Crystal; Space group; Case; Theory; Remark; Result; observed
ordered PbSe0.4Te0.6; C2/m; under biaxial strain of -1% in the (001) plane; r2SCAN meta-GGA; -; calculated smallest direct gap 0.646 eV; -
F3 Hf2 N3 Pb2; Pmmm; pressure: 12 GPa; GGA-PBE; -; "length of lattice vector a 3.968 angstrom; cell parameter along the b axis 4.149 angstrom; c-axis lattice parameter 8.498 angstrom; ρ 10.33 g cm⁻³; mean nearest-neighbour distance 2.213 angstrom; min. Hf–1NN distance 2.002 angstrom"; -
ordered Ga0.25Al0.75As; Amm2; under biaxial strain of +2.4% in the (100) plane; GGA-PBE; without LO-TO splitting; highest optical phonon frequency at Γ 359 1/cm; -
PbGe9; Imm2; -; GGA-PBE; -; average volume per atom 25.6 Å^3/atom; -
Al1 N1; Pa-3; -; GGA-PBEsol; -; C44 100.7 GPa; -
Ge2ScGaSe5; P3m1; -; rev-vdW-DF2; -; formation enthalpy -0.69 eV/atom; -
Cd1 Cs2 O6 Se2; R-3m; -; GGA-PBEsol; -; "ρ 5.176 g cm⁻³; mean nearest-neighbour distance 2.045 angstrom; length of lattice vector a 5.826 angstrom; c-axis lattice parameter 20.70 angstrom; mean bond length between the Cs site and its 9 nearest neighbours 3.189 angstrom"; a = 5.825, c = 20.801 Å (298 K, diffraction)
Ni1 Zn1 Zr6; Pm-3; -; GGA-PBE; -; average volume per atom 20.2 Å^3/atom; -
sphalerite (ZnS); -; under biaxial strain of +0.5% in the (111) plane; PBE0@PBE; -; calculated band-gap energy 4.00 eV; unstrained ZnS (β, zincblende, F-43m): band gap = 3.84 eV
delafossite CuInO2; R-3m; -; GGA-PBE; doubtful; hole effective mass mh* harmonically averaged over directions 3.248 m0; -
anatase HfO2; I41/amd; -; r2SCAN meta-GGA; doubtful; total energy relative to the CaF₂-type structure -53.95 meV/atom; -
Zr3Si3N8; R3; on the lattice of Ge3Si3N8; GGA-PBEsol; -; me* 0.48 m0; -
ScGa2In3N6; C2/m; +2% uniaxial strain along [001]; r2SCAN meta-GGA; -; average volume per atom 11.5 Å^3/atom; -
RbNaHI; P4mm; +1% uniaxial strain along [001]; GGA-PBE; -; mean lateral strain ε_lat -0.151 %; -
half-Heusler ZrNiGe; F-43m; -; MACE-MPA-0 (machine-learned potential); -; formation enthalpy -0.74 eV/atom; -
ZnGeN2; P3m1; +2.25% biaxial strain in the (0001) plane; GGA-PBEsol; -; average volume per atom 11.9 Å^3/atom; unstrained ZnGeN2 (Pna21): volume = 11.40 Å³/atom (diffraction)